M06 run on MgZnSe2 (I-42d) finished: calculated energy gap = 3.74 eV
HSE06 run on NaFeO6Cl (P312) finished: calculated energy gap = 2.98 eV
HSE06 run on lanthanum fluoroselenide (Cmcm) finished: calculated energy gap = 3.54 eV [observed: LaSeF (P4/nmm): band gap 2.3 eV (powder, diffuse reflectance)]
HSE06 run on inverse Heusler Fe2CoGe finished: calculated energy gap = 0.00 eV